Relaxed structures from a DFT study of Au on Al's site in AlP (F-43m)

They can include metastable forms and reference structures, such as a clean host or a free molecule. Learned potentials proposed many of the starting structures, and made any amorphous part.

A periodic cell (Al26AuP27, charge +2), relaxed in HSE06:
54
Lattice="-8.2175 0 8.2175 0 8.2175 8.2175 -8.2175 8.2175 0" pbc="T T T"
Al -5.469 5.498 0.047
Al -2.728 5.408 2.715
Al -2.776 0.105 2.758
Al -8.175 5.494 2.756
Al -5.382 8.124 2.838
Al -8.231 10.925 2.753
P -4.117 4.088 4.101
P -9.577 9.583 4.14
P -6.844 6.828 4.153
Al -5.464 0.106 5.441
Al -0.065 5.499 5.448
Al -2.845 8.141 5.373
Al -2.738 2.754 5.48
Al -5.503 5.408 5.489
Al -10.95 5.483 5.486
Al -8.217 8.199 5.505
Al -5.502 10.95 5.489
P -4.167 6.833 6.824
P -6.865 9.594 6.849
P -9.588 12.342 6.847
P -6.88 4.04 6.857
P -9.583 6.827 6.854
P -12.297 9.582 6.857
Au -8.228 0.178 8.209
Al -8.227 5.44 8.21
Al -2.765 5.503 8.15
Al -10.933 8.199 8.219
Al -5.518 8.202 8.201
Al -13.69 10.92 8.2
Al -2.765 10.922 8.206
Al -8.226 10.961 8.21
P -9.577 4.039 9.558
P -12.284 6.827 9.592
P -6.873 6.83 9.563
P -9.588 9.594 9.569
P -4.155 9.587 9.56
P -12.328 12.331 9.59
P -6.866 12.342 9.572
P -9.608 15.089 9.604
P -14.947 9.458 9.718
Al -5.505 5.487 10.93
Al -8.236 8.202 10.916
Al -10.947 10.949 10.934
Al -5.498 10.973 10.94
P -9.611 6.833 12.269
P -12.337 9.63 12.317
P -6.878 9.587 12.28
P -15.061 12.333 12.328
P -9.608 12.337 12.306
P -12.336 15.051 12.318
Al -8.235 10.927 13.664
P -9.717 9.476 14.924
P -12.345 12.335 15.048
P -15.056 15.09 15.039

A periodic cell (Al26AuP27, charge +1, net moment 1 μB), relaxed in HSE06:
54
Lattice="-8.2175 0 8.2175 0 8.2175 8.2175 -8.2175 8.2175 0" pbc="T T T"
Al -5.46 5.473 0.05
Al -2.715 0.068 2.724
Al -2.726 5.442 2.73
Al -8.159 5.465 2.765
Al -5.424 8.184 2.793
P -4.103 4.09 4.106
P -6.827 6.838 4.138
P -9.561 9.589 4.121
Al -2.781 8.198 5.424
Al -5.495 0.071 5.489
Al -5.472 5.443 5.489
Al -10.945 5.492 5.483
Al -0.049 5.473 5.455
Al -8.203 8.206 5.492
Al -10.953 10.948 5.477
P -4.119 6.846 6.835
P -6.84 9.592 6.844
P -9.581 12.311 6.847
P -6.858 4.086 6.852
P -9.577 6.845 6.853
P -12.313 9.586 6.867
Au -8.23 0.13 8.199
Al -8.213 5.466 8.216
Al -2.74 5.479 8.167
Al -10.94 8.206 8.225
Al -5.482 8.209 8.207
Al -13.699 10.947 8.217
Al -8.211 10.943 8.217
P -9.574 4.082 9.572
P -12.299 6.841 9.599
P -6.848 6.848 9.576
P -9.586 9.592 9.585
P -4.106 9.589 9.56
P -12.32 12.337 9.589
P -6.841 12.31 9.588
P -9.551 15.017 9.593
P -14.982 9.545 9.685
Al -5.481 5.493 10.944
Al -8.221 8.208 10.939
Al -5.468 10.944 10.954
Al -16.426 10.957 10.962
Al -10.948 10.958 10.951
P -9.597 6.846 12.298
P -12.325 9.613 12.319
P -6.869 9.592 12.311
P -15.049 12.342 12.329
P -9.596 12.346 12.315
P -12.324 15.082 12.324
Al -13.692 10.958 13.698
Al -8.233 10.962 13.681
P -9.671 9.573 14.955
P -12.33 12.347 15.053
P -15.072 15.016 15.073
Al -10.953 10.956 16.411

A periodic cell (Al26AuP27, net moment 2 μB), relaxed in HSE06:
54
Lattice="-8.2175 0 8.2175 0 8.2175 8.2175 -8.2175 8.2175 0" pbc="T T T"
Al -5.474 5.494 0.018
Al -2.74 0.036 2.744
Al -2.725 5.441 2.728
Al -8.2 5.492 2.748
Al -5.432 8.189 2.787
Al -8.2 10.938 2.752
P -4.106 4.099 4.11
P -6.834 6.838 4.134
P -9.578 9.59 4.127
Al -2.783 8.198 5.433
Al -5.477 0.037 5.474
Al -5.488 5.441 5.494
Al -10.954 5.48 5.481
Al -8.21 8.209 5.491
Al -10.95 10.961 5.487
Al -5.479 10.96 5.481
P -4.128 6.841 6.837
P -6.859 4.069 6.857
P -9.58 6.84 6.856
P -12.311 9.588 6.857
P -6.849 9.596 6.852
P -9.584 12.34 6.85
Au -8.227 0.165 8.21
Al -8.217 5.451 8.218
Al -2.737 5.498 8.201
Al -10.946 8.209 8.225
Al -5.485 8.21 8.213
Al -13.687 10.936 8.233
Al -2.75 10.941 8.191
Al -8.215 10.967 8.22
P -9.577 4.068 9.577
P -12.304 6.839 9.6
P -6.855 6.842 9.579
P -9.584 9.596 9.585
P -4.119 9.591 9.577
P -12.318 12.341 9.59
P -6.847 12.339 9.589
P -9.597 15.058 9.615
P -14.966 9.568 9.692
Al -8.222 8.21 10.948
Al -5.482 5.481 10.953
Al -10.954 10.96 10.956
Al -5.48 10.959 10.952
P -9.598 6.841 12.305
P -12.328 9.607 12.324
P -6.858 9.592 12.311
P -15.061 12.342 12.336
P -9.593 12.345 12.314
P -12.327 15.069 12.326
Al -8.233 5.497 13.694
Al -8.244 10.943 13.681
P -9.691 9.585 14.956
P -12.338 12.345 15.061
P -15.043 15.059 15.05

A periodic cell (Al26AuP27, charge -1, net moment 1 μB), relaxed in HSE06:
54
Lattice="-8.2175 0 8.2175 0 8.2175 8.2175 -8.2175 8.2175 0" pbc="T T T"
P -4.101 4.096 4.104
P -6.839 6.845 4.103
P -9.572 9.59 4.088
Al -5.473 5.473 5.477
Al -8.21 8.214 5.465
Al -10.957 10.927 5.474
Al -8.218 13.685 5.478
P -6.842 4.108 6.846
P -9.581 6.849 6.844
P -4.095 6.843 6.84
P -6.835 9.586 6.84
P -9.59 12.306 6.838
P -12.343 9.587 6.858
Au -8.217 0.084 8.212
Al -8.214 5.466 8.219
Al -10.963 8.21 8.216
Al -5.457 8.212 8.212
Al -8.214 10.945 8.215
Al -10.941 13.687 8.215
Al -5.484 13.689 8.216
Al -13.711 10.956 8.255
P -9.587 4.102 9.587
P -12.331 6.848 9.589
P -6.84 6.851 9.582
P -15.008 9.621 9.646
P -9.591 9.585 9.59
P -4.082 9.59 9.574
P -12.32 12.339 9.582
P -6.837 12.305 9.589
P -9.555 14.995 9.57
Al -10.95 5.477 10.95
Al -16.391 10.958 10.941
Al -10.905 16.422 10.911
Al -13.697 8.241 10.953
Al -8.216 8.209 10.962
Al -5.47 10.929 10.957
Al -10.961 10.963 10.965
Al -13.685 13.697 10.96
Al -8.207 13.683 10.952
P -9.59 6.847 12.329
P -12.321 9.583 12.322
P -6.856 9.586 12.338
P -15.061 12.338 12.327
P -9.581 12.339 12.323
P -12.322 15.094 12.325
Al -10.948 8.243 13.697
Al -13.679 10.96 13.683
Al -8.247 10.959 13.706
Al -10.959 13.695 13.69
Al -13.738 16.422 13.737
P -9.634 9.627 14.997
P -12.326 12.338 15.067
P -15.087 14.995 15.079
Al -10.933 10.954 16.39

A periodic cell (Al26AuP27, charge -2), relaxed in HSE06:
54
Lattice="-8.2175 0 8.2175 0 8.2175 8.2175 -8.2175 8.2175 0" pbc="T T T"
P -4.107 4.109 4.108
P -6.852 6.847 4.101
P -9.591 9.589 4.096
Al -5.484 5.483 5.486
Al -8.219 8.217 5.467
Al -10.949 10.95 5.487
P -6.845 4.099 6.848
P -9.589 6.842 6.844
P -12.339 9.589 6.845
P -6.842 9.593 6.844
P -9.587 12.342 6.849
P -4.099 6.845 6.853
Au -8.225 0.086 8.209
Al -8.218 5.46 8.22
Al -10.967 8.215 8.216
Al -5.464 8.217 8.22
Al -8.217 10.967 8.218
Al -13.715 10.934 8.261
Al -10.929 13.719 8.264
P -9.59 4.095 9.591
P -12.335 6.848 9.584
P -6.842 6.843 9.59
P -15.02 9.617 9.635
P -9.592 9.593 9.593
P -4.094 9.589 9.593
P -12.326 12.329 9.572
P -6.847 12.341 9.586
P -9.593 15.048 9.6
Al -10.948 5.485 10.95
Al -13.712 8.248 10.942
Al -16.391 10.934 10.94
Al -5.486 10.949 10.95
Al -8.259 13.718 10.932
Al -10.93 16.384 10.933
Al -8.215 8.215 10.969
Al -10.97 10.967 10.974
Al -13.683 13.678 10.969
P -9.584 6.847 12.337
P -12.326 9.572 12.326
P -6.844 9.586 12.338
P -15.079 12.329 12.327
P -9.571 12.329 12.327
P -12.327 15.079 12.327
Al -10.941 8.248 13.712
Al -8.256 10.935 13.714
Al -13.679 10.965 13.682
Al -16.39 13.719 13.722
Al -10.968 13.677 13.685
Al -13.721 16.385 13.722
P -9.636 9.624 15.013
P -12.327 12.329 15.081
P -15.056 15.048 15.056
Al -10.938 10.934 16.393
Al -13.721 13.72 16.392

A periodic cell (Al26AuP27), relaxed in HSE06:
54
Lattice="-8.2175 0 8.2175 0 8.2175 8.2175 -8.2175 8.2175 0" pbc="T T T"
Al -5.491 5.46 0.033
Al -2.668 0.026 2.689
Al -2.751 5.474 2.73
Al -8.159 5.435 2.774
P -4.109 4.096 4.109
P -6.83 6.849 4.121
P -9.561 9.595 4.1
Al -0.057 5.436 5.443
Al -5.55 0.026 5.531
Al -8.241 2.773 5.476
Al -10.96 5.5 5.484
Al -5.466 5.474 5.489
Al -8.207 8.213 5.479
Al -10.978 10.919 5.471
P -4.087 6.854 6.841
P -6.833 9.589 6.842
P -9.598 12.278 6.836
P -6.849 4.119 6.851
P -9.587 6.862 6.853
P -12.361 9.588 6.875
Au -8.215 0.068 8.221
Al -10.928 2.754 8.178
Al -8.216 5.485 8.219
Al -2.724 5.458 8.183
Al -10.972 8.212 8.226
Al -5.461 8.213 8.208
Al -8.218 10.929 8.219
Al -5.507 2.756 8.254
P -9.588 4.118 9.583
P -12.346 6.854 9.594
P -6.845 6.865 9.582
P -9.602 9.587 9.594
P -4.074 9.587 9.561
P -12.32 12.349 9.592
P -6.836 12.278 9.598
P -9.501 14.952 9.571
P -15.039 9.625 9.67
Al -8.194 2.779 10.962
Al -5.473 5.502 10.952
Al -13.701 8.244 10.97
Al -8.228 8.212 10.957
Al -5.456 10.918 10.963
Al -10.964 10.964 10.966
P -9.607 6.85 12.315
P -12.324 9.595 12.326
P -6.872 9.594 12.333
P -15.044 12.353 12.329
P -9.603 12.353 12.325
P -12.326 15.108 12.328
Al -10.949 8.247 13.686
Al -13.682 10.963 13.691
P -9.613 9.625 14.989
P -12.332 12.352 15.063
P -15.152 14.95 15.082

A periodic cell (Al26AuP27), relaxed in HSE06:
54
Lattice="-8.2175 0 8.2175 0 8.2175 8.2175 -8.2175 8.2175 0" pbc="T T T"
Al -5.484 5.487 0.017
Al -2.721 0.026 2.738
Al -2.733 5.451 2.722
Al -8.189 5.479 2.758
Al -5.446 8.202 2.782
P -4.108 4.103 4.109
P -6.831 6.841 4.135
P -9.575 9.593 4.123
Al -5.496 0.028 5.481
Al -10.954 5.482 5.483
Al -5.479 5.452 5.5
Al -0.029 5.482 5.464
Al -8.209 8.211 5.49
Al -10.96 10.952 5.485
P -4.109 6.847 6.84
P -9.587 12.327 6.848
P -6.857 4.083 6.857
P -9.585 6.849 6.856
P -12.333 9.59 6.858
P -6.842 9.592 6.853
Au -8.228 0.142 8.215
Al -8.217 5.465 8.218
Al -2.73 5.489 8.201
Al -10.962 8.211 8.223
Al -5.471 8.212 8.214
Al -13.706 10.941 8.241
Al -8.216 10.955 8.219
P -9.578 4.082 9.576
P -12.322 6.843 9.597
P -6.849 6.851 9.579
P -9.591 9.593 9.583
P -4.098 9.589 9.576
P -12.319 12.34 9.588
P -6.846 12.326 9.59
P -9.575 15.037 9.615
P -14.988 9.576 9.692
Al -8.224 8.212 10.947
Al -5.48 5.484 10.953
Al -5.472 10.95 10.951
Al -16.418 10.95 10.965
Al -10.956 10.96 10.957
P -9.602 6.844 12.303
P -12.328 9.606 12.325
P -6.859 9.594 12.313
P -15.061 12.342 12.334
P -9.59 12.343 12.318
P -12.327 15.079 12.327
Al -10.985 8.211 13.656
Al -13.694 10.961 13.698
Al -8.239 10.952 13.686
P -9.667 9.591 14.958
P -15.069 15.038 15.045
P -12.336 12.343 15.066
Al -10.948 10.944 16.404

A periodic cell (Al26AuP27, charge +1, net moment 1 μB), relaxed in HSE06:
54
Lattice="-8.2175 0 8.2175 0 8.2175 8.2175 -8.2175 8.2175 0" pbc="T T T"
Al -2.748 2.753 0.039
Al -5.456 5.456 0.032
Al -5.473 2.748 2.74
Al -2.749 5.485 2.744
Al -2.758 0.037 2.76
Al -0.039 2.752 2.751
Al -8.189 5.457 2.764
Al -5.464 8.2 2.758
P -4.108 4.113 4.109
P -6.852 6.856 4.119
P -9.589 9.591 4.123
Al -5.459 0.037 5.459
Al -8.178 2.749 5.47
Al -2.742 2.747 5.479
Al -10.943 5.478 5.492
Al -5.468 5.485 5.473
Al -0.031 5.459 5.455
Al -8.218 8.22 5.49
Al -2.752 8.201 5.46
Al -5.482 10.947 5.481
P -6.844 4.129 6.844
P -4.113 6.859 6.85
P -12.316 9.589 6.847
P -6.848 9.591 6.85
P -9.584 12.322 6.849
P -9.584 6.852 6.852
Al -5.467 2.754 8.178
Al -8.216 5.485 8.218
Al -2.76 5.458 8.184
Al -10.948 8.219 8.218
Al -5.485 8.219 8.218
Al -8.217 10.949 8.218
Au -8.217 16.419 8.219
P -9.59 4.13 9.591
P -12.322 6.859 9.584
P -6.85 6.853 9.583
P -15.027 9.629 9.626
P -9.586 9.59 9.586
P -4.118 9.59 9.588
P -12.331 12.321 9.599
P -6.851 12.322 9.587
P -9.636 15.016 9.639
Al -5.49 5.481 10.945
Al -8.215 8.22 10.947
Al -10.951 10.947 10.956
P -9.584 6.856 12.315
P -12.326 9.599 12.326
P -6.844 9.591 12.312
P -15.056 12.321 12.318
P -9.595 12.318 12.337
P -12.326 15.046 12.327
P -9.623 9.627 15.03
P -15.015 15.015 15.015
P -12.319 12.319 15.055

A periodic cell (Al26AuP27, charge +2), relaxed in DD-RSH-CAM with forces of up to 0.10 eV/Å left:
54
Lattice="-8.2175 0 8.2175 0 8.2175 8.2175 -8.2175 8.2175 0" pbc="T T T"
Al -5.469 5.497 0.049
Al -2.728 5.407 2.715
Al -2.777 0.108 2.759
Al -8.173 5.494 2.757
Al -5.38 8.123 2.839
Al -8.23 10.925 2.754
P -4.117 4.088 4.101
P -9.577 9.584 4.141
P -6.843 6.827 4.155
Al -5.462 0.109 5.439
Al -0.067 5.499 5.447
Al -2.846 8.141 5.372
Al -2.739 2.754 5.479
Al -5.504 5.407 5.49
Al -10.949 5.483 5.487
Al -8.217 8.199 5.504
Al -5.503 10.95 5.49
P -4.168 6.833 6.823
P -6.866 9.593 6.849
P -9.588 12.34 6.847
P -6.881 4.04 6.857
P -9.582 6.827 6.855
P -12.296 9.583 6.857
Al -2.766 5.502 8.148
Au -8.226 0.177 8.211
Al -8.227 5.44 8.21
Al -10.933 8.199 8.219
Al -5.517 8.202 8.201
Al -13.69 10.92 8.2
Al -2.765 10.922 8.204
Al -8.226 10.961 8.21
P -9.577 4.039 9.558
P -12.282 6.827 9.593
P -6.873 6.831 9.562
P -9.588 9.594 9.569
P -4.156 9.588 9.559
P -12.328 12.331 9.591
P -6.866 12.341 9.572
P -9.617 15.081 9.613
P -14.938 9.465 9.728
Al -5.506 5.488 10.93
Al -8.236 8.202 10.917
Al -10.947 10.949 10.934
Al -5.497 10.973 10.94
P -9.613 6.834 12.268
P -12.337 9.633 12.317
P -6.879 9.588 12.279
P -15.06 12.334 12.328
P -9.609 12.337 12.305
P -12.336 15.049 12.318
Al -8.236 10.927 13.664
P -9.724 9.481 14.917
P -12.346 12.335 15.047
P -15.048 15.081 15.03

A periodic cell (Al26AuP27, charge +1, net moment 1 μB), relaxed in DD-RSH-CAM:
54
Lattice="-8.2175 0 8.2175 0 8.2175 8.2175 -8.2175 8.2175 0" pbc="T T T"
Al -5.458 5.471 0.051
Al -2.718 0.072 2.726
Al -2.726 5.442 2.73
Al -8.158 5.464 2.767
Al -5.424 8.185 2.793
P -4.103 4.09 4.106
P -6.825 6.838 4.138
P -9.56 9.59 4.122
Al -2.78 8.201 5.425
Al -5.493 0.075 5.486
Al -5.472 5.442 5.489
Al -10.945 5.493 5.484
Al -0.051 5.472 5.453
Al -8.202 8.206 5.492
Al -10.954 10.948 5.476
Al -5.475 10.957 5.481
P -4.12 6.847 6.834
P -6.84 9.591 6.844
P -9.582 12.31 6.846
P -6.858 4.086 6.851
P -9.576 6.846 6.854
P -12.312 9.588 6.867
Au -8.229 0.119 8.201
Al -8.213 5.465 8.216
Al -2.742 5.478 8.165
Al -10.94 8.206 8.225
Al -5.481 8.209 8.207
Al -13.698 10.949 8.217
Al -8.21 10.943 8.217
P -9.574 4.082 9.571
P -12.299 6.842 9.601
P -6.849 6.848 9.575
P -9.586 9.592 9.585
P -4.106 9.591 9.559
P -12.319 12.337 9.59
P -6.841 12.309 9.588
P -9.564 15.007 9.605
P -14.976 9.552 9.69
Al -5.481 5.494 10.943
Al -8.221 8.208 10.939
Al -5.468 10.944 10.954
Al -16.425 10.958 10.963
Al -10.948 10.958 10.951
P -9.599 6.847 12.298
P -12.325 9.614 12.319
P -6.87 9.594 12.31
P -15.047 12.343 12.33
P -9.597 12.347 12.314
P -12.324 15.08 12.324
Al -8.235 10.963 13.681
P -9.674 9.577 14.951
P -12.331 12.348 15.052
P -15.06 15.006 15.061
Al -10.953 10.957 16.409

A periodic cell (Al26AuP27, net moment 2 μB), relaxed in DD-RSH-CAM:
54
Lattice="-8.2175 0 8.2175 0 8.2175 8.2175 -8.2175 8.2175 0" pbc="T T T"
Al -5.474 5.494 0.018
Al -2.74 0.036 2.744
Al -2.725 5.441 2.728
Al -8.2 5.492 2.748
Al -5.432 8.189 2.787
Al -8.2 10.938 2.752
P -4.106 4.099 4.11
P -6.834 6.838 4.134
P -9.578 9.59 4.127
Al -2.783 8.198 5.433
Al -5.477 0.037 5.474
Al -5.488 5.441 5.494
Al -10.954 5.48 5.481
Al -8.21 8.209 5.491
Al -10.95 10.961 5.487
Al -5.479 10.96 5.481
P -4.128 6.841 6.837
P -6.859 4.069 6.857
P -9.58 6.84 6.856
P -12.311 9.588 6.857
P -6.849 9.596 6.852
P -9.584 12.34 6.85
Au -8.227 0.165 8.21
Al -8.217 5.451 8.218
Al -2.737 5.498 8.201
Al -10.946 8.209 8.225
Al -5.485 8.21 8.213
Al -13.687 10.936 8.233
Al -2.75 10.941 8.191
Al -8.215 10.967 8.22
P -9.577 4.068 9.577
P -12.304 6.839 9.6
P -6.855 6.842 9.579
P -9.584 9.596 9.585
P -4.119 9.591 9.577
P -12.318 12.341 9.59
P -6.847 12.339 9.589
P -9.597 15.058 9.615
P -14.966 9.568 9.692
Al -8.222 8.21 10.948
Al -5.482 5.481 10.953
Al -10.954 10.96 10.956
Al -5.48 10.959 10.952
P -9.598 6.841 12.305
P -12.328 9.607 12.324
P -6.858 9.592 12.311
P -15.061 12.342 12.336
P -9.593 12.345 12.314
P -12.327 15.069 12.326
Al -8.233 5.497 13.694
Al -8.244 10.943 13.681
P -9.691 9.585 14.956
P -12.338 12.345 15.061
P -15.043 15.059 15.05

A periodic cell (Al26AuP27, charge -1, net moment 1 μB), relaxed in DD-RSH-CAM:
54
Lattice="-8.2175 0 8.2175 0 8.2175 8.2175 -8.2175 8.2175 0" pbc="T T T"
P -4.101 4.097 4.104
P -6.838 6.846 4.103
P -9.571 9.591 4.088
Al -5.473 5.473 5.477
Al -8.21 8.213 5.465
Al -10.957 10.928 5.474
Al -8.219 13.683 5.476
P -6.842 4.108 6.845
P -9.58 6.849 6.845
P -4.095 6.844 6.839
P -6.835 9.586 6.84
P -9.59 12.306 6.837
P -12.343 9.588 6.859
Au -8.217 0.079 8.212
Al -8.214 5.465 8.219
Al -10.963 8.209 8.217
Al -5.457 8.212 8.212
Al -8.214 10.944 8.215
Al -10.944 13.685 8.213
Al -5.481 13.687 8.218
Al -13.709 10.957 8.256
P -9.587 4.102 9.587
P -12.331 6.848 9.59
P -6.84 6.851 9.581
P -9.591 9.585 9.59
P -4.083 9.591 9.573
P -12.319 12.339 9.583
P -6.836 12.305 9.589
P -9.565 14.986 9.58
P -15.003 9.627 9.65
Al -10.95 5.477 10.95
Al -16.39 10.96 10.942
Al -10.908 16.425 10.914
Al -13.696 8.244 10.954
Al -8.216 8.209 10.962
Al -5.47 10.929 10.958
Al -10.961 10.962 10.965
Al -13.686 13.696 10.96
Al -8.206 13.681 10.954
P -9.591 6.848 12.33
P -12.32 9.584 12.322
P -6.857 9.587 12.338
P -15.06 12.339 12.328
P -9.582 12.34 12.323
P -12.322 15.093 12.324
Al -10.949 8.245 13.696
Al -13.679 10.96 13.683
Al -8.249 10.96 13.705
Al -10.958 13.695 13.69
Al -13.736 16.425 13.735
P -9.639 9.632 14.993
P -12.327 12.339 15.066
P -15.077 14.987 15.069
Al -10.935 10.955 16.389

A periodic cell (Al26AuP27, charge -2), relaxed in DD-RSH-CAM:
54
Lattice="-8.2175 0 8.2175 0 8.2175 8.2175 -8.2175 8.2175 0" pbc="T T T"
P -4.107 4.11 4.108
P -6.852 6.847 4.101
P -9.592 9.59 4.095
Al -5.484 5.483 5.485
Al -8.219 8.217 5.467
Al -10.949 10.95 5.487
P -6.845 4.098 6.847
P -9.589 6.842 6.844
P -12.339 9.589 6.845
P -6.842 9.593 6.844
P -9.587 12.342 6.849
P -4.098 6.845 6.853
Au -8.225 0.088 8.209
Al -8.218 5.46 8.22
Al -10.967 8.215 8.216
Al -5.463 8.217 8.22
Al -8.217 10.967 8.218
Al -13.712 10.936 8.262
Al -10.931 13.717 8.265
P -9.59 4.095 9.591
P -12.336 6.848 9.584
P -6.843 6.843 9.59
P -15.013 9.623 9.641
P -9.592 9.593 9.593
P -4.094 9.589 9.593
P -12.326 12.328 9.574
P -6.847 12.341 9.586
P -9.599 15.043 9.606
Al -10.948 5.485 10.95
Al -13.71 8.248 10.944
Al -16.391 10.936 10.942
Al -5.486 10.949 10.95
Al -8.26 13.716 10.934
Al -10.932 16.383 10.935
Al -8.215 8.215 10.969
Al -10.97 10.966 10.974
Al -13.684 13.677 10.969
P -9.583 6.847 12.337
P -12.326 9.573 12.326
P -6.843 9.586 12.339
P -15.078 12.329 12.327
P -9.572 12.329 12.327
P -12.327 15.077 12.327
Al -10.943 8.249 13.71
Al -8.256 10.937 13.711
Al -13.679 10.965 13.682
Al -16.389 13.716 13.72
Al -10.967 13.676 13.686
Al -13.718 16.384 13.72
P -9.642 9.631 15.007
P -15.049 15.042 15.05
P -12.327 12.329 15.08
Al -10.941 10.936 16.393
Al -13.719 13.717 16.391

A periodic cell (Al26AuP27), relaxed in DD-RSH-CAM:
54
Lattice="-8.2175 0 8.2175 0 8.2175 8.2175 -8.2175 8.2175 0" pbc="T T T"
Al -5.489 5.458 0.035
Al -2.671 0.031 2.692
Al -2.751 5.474 2.729
Al -8.157 5.433 2.777
P -4.109 4.097 4.109
P -6.828 6.85 4.121
P -9.56 9.597 4.101
Al -0.059 5.434 5.44
Al -5.547 0.031 5.528
Al -8.243 2.774 5.476
Al -10.959 5.5 5.485
Al -5.466 5.474 5.489
Al -8.207 8.213 5.479
Al -10.978 10.918 5.471
P -4.087 6.855 6.839
P -6.833 9.589 6.842
P -9.599 12.277 6.835
P -6.849 4.119 6.85
P -9.587 6.863 6.854
P -12.36 9.59 6.876
Au -8.215 0.053 8.221
Al -10.929 2.755 8.176
Al -8.216 5.483 8.219
Al -2.727 5.457 8.181
Al -10.972 8.212 8.226
Al -5.461 8.213 8.208
Al -8.218 10.928 8.219
Al -5.507 2.757 8.256
P -9.588 4.117 9.583
P -12.346 6.856 9.596
P -6.846 6.865 9.581
P -9.602 9.587 9.594
P -4.075 9.589 9.559
P -6.835 12.277 9.598
P -12.319 12.351 9.593
P -9.513 14.942 9.583
P -15.037 9.629 9.672
Al -8.191 2.78 10.962
Al -5.474 5.503 10.951
Al -13.701 8.247 10.97
Al -8.228 8.212 10.957
Al -5.456 10.918 10.964
Al -10.964 10.963 10.966
P -9.609 6.851 12.315
P -12.324 9.595 12.326
P -6.874 9.596 12.332
P -15.042 12.354 12.33
P -9.605 12.354 12.325
P -12.326 15.107 12.328
Al -10.949 8.25 13.686
Al -13.682 10.962 13.691
P -9.614 9.629 14.987
P -12.333 12.353 15.062
P -15.14 14.941 15.07

A periodic cell (Al26AuP27), relaxed in DD-RSH-CAM:
54
Lattice="-8.2175 0 8.2175 0 8.2175 8.2175 -8.2175 8.2175 0" pbc="T T T"
Al -5.48 5.486 0.018
Al -2.727 0.029 2.742
Al -2.73 5.45 2.721
Al -8.199 10.947 2.747
Al -8.19 5.48 2.759
Al -5.443 8.201 2.784
P -4.108 4.106 4.109
P -6.831 6.841 4.135
P -9.576 9.594 4.124
Al -5.49 0.032 5.476
Al -10.953 5.481 5.484
Al -5.482 5.45 5.5
Al -0.028 5.483 5.463
Al -8.209 8.211 5.489
Al -10.96 10.955 5.484
P -4.112 6.847 6.839
P -9.587 12.33 6.847
P -6.858 4.08 6.858
P -9.585 6.849 6.856
P -12.33 9.591 6.858
P -6.845 9.594 6.853
Au -8.227 0.14 8.216
Al -8.217 5.463 8.218
Al -2.734 5.489 8.199
Al -10.96 8.212 8.224
Al -5.473 8.212 8.214
Al -13.704 10.94 8.241
Al -8.215 10.959 8.219
P -9.577 4.08 9.576
P -12.32 6.844 9.597
P -6.851 6.85 9.579
P -9.589 9.595 9.582
P -4.101 9.591 9.576
P -12.319 12.34 9.588
P -6.846 12.33 9.591
P -9.591 15.032 9.625
P -14.98 9.577 9.695
Al -8.223 8.213 10.947
Al -5.481 5.483 10.952
Al -10.956 10.959 10.957
Al -5.472 10.953 10.952
P -9.602 6.845 12.303
P -12.328 9.607 12.326
P -6.859 9.596 12.312
P -15.062 12.341 12.334
P -9.59 12.341 12.317
P -12.326 15.075 12.327
Al -10.987 8.21 13.655
Al -8.242 10.949 13.687
Al -13.695 10.96 13.699
P -9.674 9.591 14.956
P -15.053 15.034 15.034
P -12.335 12.342 15.065
Al -10.949 10.942 16.404

A periodic cell (Al26AuP27, charge +1, net moment 3 μB), relaxed in HSE06 with forces of up to 0.14 eV/Å left:
54
Lattice="-8.2175 0 8.2175 0 8.2175 8.2175 -8.2175 8.2175 0" pbc="T T T"
Al -2.756 2.756 0.049
Al -5.451 5.455 0.033
Au -8.208 8.208 0.011
Al -5.474 2.746 2.743
Al -2.74 5.48 2.739
Al -2.754 0.036 2.759
Al -0.033 2.751 2.753
Al -8.189 5.455 2.767
Al -5.458 8.204 2.76
P -4.114 4.126 4.105
P -6.843 6.852 4.107
P -9.588 9.591 4.123
Al -5.459 0.036 5.465
Al -8.175 2.754 5.463
Al -2.746 2.753 5.47
Al -10.943 5.48 5.492
Al -5.48 5.481 5.479
Al -0.03 5.46 5.458
Al -8.208 8.214 5.481
Al -2.752 8.198 5.465
Al -5.481 10.945 5.482
P -4.113 6.855 6.848
P -12.31 9.592 6.847
P -9.586 12.323 6.849
P -6.851 4.121 6.854
P -9.584 6.861 6.852
P -6.851 9.59 6.853
Al -5.465 2.751 8.181
Al -8.214 5.491 8.221
Al -2.761 5.46 8.185
Al -10.954 8.214 8.227
Al -5.485 8.213 8.218
Al -8.213 10.956 8.223
P -9.58 4.122 9.587
P -12.327 6.853 9.594
P -6.846 6.854 9.59
P -15.025 9.63 9.626
P -9.583 9.59 9.585
P -4.12 9.585 9.59
P -12.329 12.321 9.595
P -6.845 12.329 9.591
P -9.632 15.014 9.637
Al -5.487 5.479 10.949
Al -8.218 8.213 10.952
Al -10.953 10.945 10.956
P -9.587 6.853 12.324
P -12.322 9.598 12.331
P -6.845 9.586 12.317
P -15.058 12.321 12.324
P -9.599 12.319 12.334
P -12.324 15.052 12.329
P -9.616 9.625 15.041
P -15.015 15.014 15.022
P -12.319 12.319 15.054
